{"formula": "As₂S₂Se", "sg": "R3m", "case": "keeping the Sb₂S₂Se lattice", "xc": "rev-vdW-DF2", "calculated VBM–CBM gap [eV]": 0.23, "experiment": "unstrained As2S2Se (amorphous): optical gap 1.79 eV (298 K, photon energy where absorption coefficient is about 8 cm-1, optical transmission)"}
{"formula": "YBaSi₄", "sg": "P6/mmm", "xc": "WC", "calculated VBM–CBM gap [eV]": 0.00}
{"formula": "SrCaLa4O8", "sg": "Amm2", "xc": "M06-SX", "calculated VBM–CBM gap [eV]": 4.43}
{"formula": "Al₇Cu₆Co", "sg": "P2/m", "case": "-0.75% (001) biaxial strain", "xc": "PBEsol", "calculated VBM–CBM gap [eV]": 0.00}
{"formula": "β′-ZnAg", "xc": "AM05", "calculated VBM–CBM gap [eV]": 0.00, "experiment": "ZnAg (phase not stated): band gap 0 eV (metallic, no gap)"}
{"formula": "Sn₂SrRb₂S₄", "sg": "C2/m", "xc": "GW (G0W0@HSE06)", "calculated VBM–CBM gap [eV]": 1.94}
{"formula": "Rh3Ni3Cu", "sg": "Cm", "xc": "HSE12s", "calculated VBM–CBM gap [eV]": 0.00}
{"formula": "Ti2TaNbNi2Ga10", "sg": "I4/mmm", "case": "on the lattice of Ti2TaNbNi2Al10", "xc": "HSE06", "calculated VBM–CBM gap [eV]": 0.00}
{"formula": "Hf2Ni4ZnAl", "sg": "P-3m1", "xc": "HSE06", "calculated VBM–CBM gap [eV]": 0.00}
{"formula": "Mg₇S₂Se₂Te₃", "sg": "R3m", "case": "-0.75% (112̄0) biaxial strain", "xc": "PBEsol", "calculated VBM–CBM gap [eV]": 1.37}
{"formula": "GaCuSr₂O₃S", "sg": "P4/nmm", "case": "applied [001]–[110] shear of +5.4%", "xc": "MGGAC", "calculated VBM–CBM gap [eV]": 1.47, "experiment": "unstrained GaCuSr2O3S (P4/nmm): band gap 2.43 eV (powder, diffuse reflectance)"}
{"formula": "C2MgN2Se2", "sg": "P21/c", "case": "at 4.5 GPa", "xc": "HSE06+D3", "calculated VBM–CBM gap [eV]": 3.67}
{"formula": "Ti₆Co₅", "sg": "Immm", "xc": "HSEsol", "calculated VBM–CBM gap [eV]": 0.00}
{"formula": "zinc-blende CdSe", "sg": "F-43m", "case": "+2.25% uniaxial strain along [111], other dimensions held", "xc": "HSE06", "calculated VBM–CBM gap [eV]": 1.40, "experiment": "unstrained CdSe (zincblende, F-43m): band gap 1.7 eV (300 K)"}
{"formula": "Ti₂WV₃C₆", "sg": "P3̄m1", "case": "keeping the Ta₃WTi₂C₆ lattice", "xc": "r²SCAN", "calculated VBM–CBM gap [eV]": 0.00}
{"formula": "H₂InCl₅", "sg": "P1", "xc": "HSE06+D3", "calculated VBM–CBM gap [eV]": 5.14}
{"formula": "vacancy-ordered double perovskite cesium chloroplatinate", "xc": "HSE06", "calculated VBM–CBM gap [eV]": 3.46, "experiment": "optical gap 2.16 eV (powder)"}
{"formula": "Sn₂Ti₂S₅Se₃", "sg": "P3m1", "xc": "r²SCAN", "calculated VBM–CBM gap [eV]": 0.26}
{"formula": "Zn₄TeSSe₂", "sg": "Cm", "case": "uniaxially strained by +1.2% along [010]", "xc": "HSE06@PBE", "calculated VBM–CBM gap [eV]": 1.82}
{"formula": "Mn₂PbCl₆", "sg": "P3̄1m", "xc": "DD-RSH-CAM", "calculated VBM–CBM gap [eV]": 5.66}
{"formula": "silver thiogallate (AgGaS₂)", "sg": "R3̄m", "case": "applied [112̄0]–[11̄00] shear of +1.5%", "xc": "evGW0@r2SCAN", "calculated VBM–CBM gap [eV]": 1.82, "experiment": "unstrained AgGaS2 (chalcopyrite, I-42d): band gap 2.69 eV (300 K, direct)"}
{"formula": "GeH4", "sg": "I-43m", "case": "at 1 GPa", "xc": "TPSSh", "calculated VBM–CBM gap [eV]": 7.58}
{"formula": "Sn₄S₃Se", "sg": "Amm2", "case": "pressurized to 6 GPa", "xc": "HSE06", "calculated VBM–CBM gap [eV]": 0.00, "experiment": "SnS0.75Se0.25 (alloy, orthorhombic, Pnma): smallest direct gap 1.2 eV (film, UV-Vis transmission)"}
{"formula": "BaZrN2", "sg": "I-42d", "xc": "GLLB-SC", "calculated VBM–CBM gap [eV]": 4.20, "experiment": "BaZrN2 (P4/nmm): band gap 1.97 eV (polycrystal, optical absorption edge)"}
{"formula": "CdHg3Zn3Te7", "sg": "R3m", "case": "-2.4% biaxial strain in the (0001) plane", "xc": "SG4", "calculated VBM–CBM gap [eV]": 0.00}
{"formula": "yttrium oxytelluride (Y₂O₂Te)", "sg": "I4/mmm", "xc": "HISS", "calculated VBM–CBM gap [eV]": 1.90}
{"formula": "CrRu3Al2", "sg": "Cmmm", "xc": "PBEsol", "calculated VBM–CBM gap [eV]": 0.00}
{"formula": "C₆HCl₂N₃O₆", "sg": "C2", "case": "pressurized to 1.5 GPa", "xc": "HSE06+D3", "calculated VBM–CBM gap [eV]": 3.72}
{"formula": "copper(I) dicyanamide (CuC₂N₃)", "sg": "Pnma", "case": "(001) in-plane biaxial strain of +2%, no out-of-plane cell relaxation", "xc": "HSE06", "remark": "doubtful: the cell isn't fully relaxed", "calculated VBM–CBM gap [eV]": 4.70}
{"formula": "MoCu₂Br₆", "sg": "R3̄", "case": "keeping the Cu₂MoCl₆ lattice", "xc": "rev-vdW-DF2", "calculated VBM–CBM gap [eV]": 0.00}
{"formula": "SrMg5Sn2O", "sg": "Cm", "xc": "HSE06", "calculated VBM–CBM gap [eV]": 0.00}
{"formula": "Zn₄CdSe₃Te₂", "sg": "Cm", "case": "+0.8% (001) biaxial strain", "xc": "mBJ", "calculated VBM–CBM gap [eV]": 1.94}